Formula & Symmetry & Case & Functional & Remark & Result & experiment \\
\hline
TiTaN$_{2}$ & P3m1 & (0001) plane strained biaxially by +2.4% & DFT (r2SCAN) & - & volume 12.9 Å³ per atom & - \\
ScTaO$_{4}$ & Cmc2$_{1}$ & - & MACE-MPA-0 (machine-learned potential) & - & formation energy -3.25 eV per atom & - \\
AuLi$_{2}$AsSe$_{4}$ & P$\bar{4}$2m & - & DFT (PBEsol) & - & volume 23.8 Å³ per atom & - \\
PtGe2 & Pnnm & +1% biaxial strain in the (100) plane, other dimensions held & DFT (PBE) & - & mean distance to the nearest neighbour 2.550 Å; shortest distance from Pt to its first shell of neighbours 2.550 Å; longest distance from Pt to its first shell of neighbours 2.582 Å & - \\
K2MnCoF6 & P4/mmm & +1.6% uniaxial strain along [100] & PET-OMat-S (machine-learned potential) & not the ground state & energy relative to the unstrained cell 1.047 meV/atom; uniaxial stress, positive in tension 1.393 GPa & - \\
L10 TiGa & P4/mmm & - & PET-OMat-S (machine-learned potential) & - & volume 15.8 Å³ per atom & - \\
YSc$_{4}$In$_{2}$N$_{7}$ & Cm & uniaxial [010] strain of +3.6% & DFT (PBEsol) & - & longest distance from In to its first shell of neighbours 2.415 Å; mean transverse strain -0.722 % & - \\
TaNb$_{2}$CN$_{2}$ & Immm & (001) plane strained biaxially by +3% & DFT (PBEsol) & - & volume 11.1 Å³ per atom & - \\
HfW & Pm$\bar{3}$m & (110) plane strained biaxially by +1.6% & PET-OMAD-S (machine-learned potential) & - & volume 18.1 Å³ per atom & - \\
Pb$_{3}$SnRu$_{2}$O$_{9}$ & P4/mmm & (001) plane strained biaxially by +1.5% & DFT (PBEsol) & - & theoretical band gap 0.00 eV & - \\
wurtzite ZnSe & P63mc & - & DFT-LDA & - & hole mass (harmonic mean over directions) 0.257 m_e & ZnSe (zincblende, F-43m): hole mass 0.6 m_e \\
SnTiI8 & P2 & - & hybrid DFT (HSE06) & - & theoretical band gap 1.15 eV & - \\
ordered GaP$_{0.5}$As$_{0.5}$ & P$\bar{4}$m2 & - & DFT (PBE) & - & theoretical smallest direct gap 0.807 eV & GaP0.5As0.5 (alloy, F-43m): smallest direct gap 2.04 eV (polycrystal, 1e+17 carriers per cm³, 300 K, electroreflectance) \\
Zn$_{4}$SSe$_{2}$Te & Pmm2 & uniaxially strained by +2% along [100], zero transverse strain & GLLB-SC & - & hole mass (harmonic mean over directions) 0.293 m_e & - \\
pyrite-type CoTe$_{2}$ & - & - & SevenNet-0 (machine-learned potential) & - & volume 21.1 Å³ per atom & CoTe2 (Pnnm): volume 21.60 Å³/atom (diffraction) \\
LaZn & Pm$\bar{3}$m & - & MACE-MPA-0 (machine-learned potential) & - & volume 26.6 Å³ per atom & volume 26.37 Å³/atom (diffraction) \\
Al$_{2}$GeSiO$_{7}$ & Cm & (001) plane strained biaxially by -1.5% & rigid-ion Morse (force field) & - & volume 10.1 Å³ per atom & - \\
Al$_{5}$In$_{3}$P$_{2}$As$_{2}$Sb$_{4}$ & Cm & (010) plane strained biaxially by +0.8% & DFT (PBEsol) & - & longest distance from In to its first shell of neighbours 2.777 Å; strain normal to the (010) plane -0.536 % & - \\
cubic BaZrO3 & Pm-3m & at 4 GPa & DFT (PBEsol) & doubtful & elastic constant C11 358.1 GPa & - \\
NiCoB$_{2}$ & P2$_{1}$/m & uniaxial [100] strain of -1% & DFT (PBEsol) & - & lattice constant a 3.842 Å; lattice constant b 2.972 Å; lattice constant c 5.378 Å; density 7.532 g/cm³; mean distance to the nearest neighbour 1.931 Å; shortest distance from Co to its first shell of neighbours 2.071 Å & - \\
ScNbO$_{4}$ & P$\bar{4}$m2 & - & PET-MAD-S 1.6 (machine-learned potential) & - & volume 10.5 Å³ per atom & - \\
Sc$_{2}$PCl$_{3}$ & P4/mmm & same cell size and shape as Sc$_{2}$PBr$_{3}$ & MACE-MPA-0 (machine-learned potential) & - & elastic constant C44 20.87 GPa; Poisson's ratio (Hill average) 0.202; longitudinal speed of sound in a polycrystal 5.720 km/s; transverse speed of sound in a polycrystal 3.497 km/s; elastic Debye temperature 390.1 K & - \\
YScBN3 & C2/m & - & DFT (r2SCAN) & - & volume 11.0 Å³ per atom & - \\
Ga3PAs2 & Imm2 & - & DFT (PBEsol) & - & mean electron effective mass 0.05 electron masses & - \\
RhIr$_{3}$O$_{8}$ & Cmmm & shear strain of +2.25% between the [001] and [010] directions & DFT (PBEsol) & - & density of states within about 0.4 eV of the Fermi level 0.479 states/eV per atom; energy relative to the unstrained cell 1.829 meV/atom; shear stress 2.460 GPa & - \\
Pt5InP & P4/mmm & -0.5% biaxial strain in the (110) plane & DFT (PBE) & - & strain normal to the (110) plane 0.380 % & - \\
CrRuBa3O7 & I4mm, #107 & - & DFT (r2SCAN) & - & net magnetic moment 0.00 μB per atom & - \\
Hf$_{2}$TiSe$_{6}$ & - & two-dimensional crystal, ΔL/L$_{0}$ = +2% along the in-plane direction orthogonal to a shortest lattice vector, other dimensions clamped & DFT (PBE) & doubtful: the gap is so narrow that the bands may be crossed or inverted & theoretical smallest direct gap 0.531 eV & - \\
Al4S2SeTe & P3m1, trigonal & - & PBE+D3(BJ) & - & theoretical band gap 0.30 eV & - \\
Sb$_{2}$Te$_{3}$ & - & two-dimensional crystal & DFT (r2SCAN) & - & theoretical smallest direct gap 0.950 eV & - \\
ordered MoSe$_{0.5}$S$_{1.5}$ & P3m1 & (0001) plane strained biaxially by +0.8% & rev-vdW-DF2 & - & lattice constant a 3.225 Å; lattice constant c 12.45 Å; density 5.433 g/cm³; mean distance to the nearest neighbour 2.438 Å; shortest distance from Mo to its first shell of neighbours 2.414 Å; longest distance from Mo to its first shell of neighbours 2.533 Å & - \\
HgZn3S2Se2 & Pmm2 & - & PBEsol+D3(BJ) & - & formation energy -0.55 eV per atom & - \\